Calculated properties

As measured, V2O5 (Pmmn) has a volume of 12.65 Å³/atom (diffraction). DFT (r2SCAN) predicts that divanadium pentoxide (P4/nmm) has a mean atomic volume of 12.8 Å^3/atom. r2SCAN+rVV10 predicts that GaRhSe3 (R3m) has a mean atomic volume of 21.8 Å^3/atom. r2SCANh gives Ag15 Au1 B8 Ga8 O32 (I-4) a mean atomic volume of 11.2 Å^3/atom. r2SCAN+U gives PbCu6MnW8O32 (C2) a mean atomic volume of 11.4 Å^3/atom. DFT (r2SCAN) gives beta-Zn(OH)Cl a mean atomic volume of 13.6 Å^3/atom. DFT (r2SCAN) gives Pt8 Ru8 Sc15 Si1 (F-43m) a mean atomic volume of 16.5 Å^3/atom. r2SCAN+rVV10 gives As1 Ga3 Se3 (Cm) a mean atomic volume of 24.1 Å^3/atom. DFT (r2SCAN) predicts that LaTiSbO6 (P2/c) has a mean atomic volume of 13.6 Å^3/atom. r2SCAN+rVV10 predicts that ordered Hg0.75Cd0.25O (C2) has a mean atomic volume of 15.3 Å^3/atom. DFT (r2SCAN) predicts that Ac5 Nd3 O12 (P3m1) has a mean atomic volume of 17.3 Å^3/atom. DFT (r2SCAN) gives K1 N2 O4 Ti4 (P2_1/m) a mean atomic volume of 12.3 Å^3/atom. DFT (r2SCAN) gives AlHf3N2 (P63/mmc) a mean atomic volume of 14.2 Å^3/atom.